chalcopyrite AgInTe₂ was studied in r2SCAN+rVV10, where its B_0 equals 45 GPa. When it is measured, the bulk modulus is 34.01 GPa (powder). Within r2SCAN+rVV10, tetragonal ordered Mg₀.₂₅Hg₀.₅Cd₀.₂₅Te [#121] is found to have a B_0 of 42 GPa. rhombohedral ZnGaPS [#160] was studied in DFT (r2SCAN), where its B_0 equals 82 GPa. cubic Sr₂AlNbO₆ [#225] was studied in DFT (r2SCAN), where its B_0 equals 185 GPa. Within DFT (r2SCAN), monoclinic Sr₂Ta₂O₇ [#14] is found to have a B_0 of 125 GPa. monoclinic Mn₂NbS₆ [#12] was studied in DFT (r2SCAN), where its B_0 equals 28 GPa. Within DFT (r2SCAN), rhombohedral La₂NF [#166] is found to have a B_0 of 90 GPa. tetragonal Fe₅Al₃B₂ [#127] was studied in DFT (r2SCAN), where its B_0 equals 153 GPa. CaBeSi2As4 [I-4] was studied in DFT (r2SCAN), where its B_0 equals 63 GPa. hexagonal K₂NaAs [#194] was studied in r2SCAN+rVV10, where its B_0 equals 19 GPa. trigonal Hf₂NbFe₈Al [#156] was studied in DFT (r2SCAN), where its B_0 equals 149 GPa. cubic NaSbF₆ [#225] was studied in DFT (r2SCAN), where its B_0 equals 25 GPa.